Simulation summary

compound & symmetry & case & method & result & experiment \\
\hline
Cd₂Hg₂SeTe₃ & No. 160 & substitutional Sb on the Hg site (Sb_{Hg}) (next to 4 Te), on 1 of 8 sublattice sites & PBE & substitution energy 1.10 eV & - \\
Ge2SnSi3N8 & C2 & - & PBEsol & volume 11.0 Å³/atom & - \\
GeP & C2/m & - & PBE+D3(BJ) & lattice constant a 14.46 Å; lattice constant b 3.683 Å; lattice constant c 8.980 Å; density 4.352 g/cm³; mean distance to the nearest neighbour 2.368 Å; β of the conventional cell 97.39 ° & a = 15.195, b = 3.634, c = 9.194 Å (single crystal, single-crystal X-ray diffraction, on the paper's own axes); GeP (tetragonal high-pressure phase (distorted NaCl), quenched, I4mm): density 4.9 g/cm³ (X-ray density) \\
WMoS4 & Cm & - & PBE+D3(BJ) & computed band gap 0.80 eV & WMoS4 (alloy, P63/mmc): band gap 1.4 eV (photoluminescence at ambient conditions) \\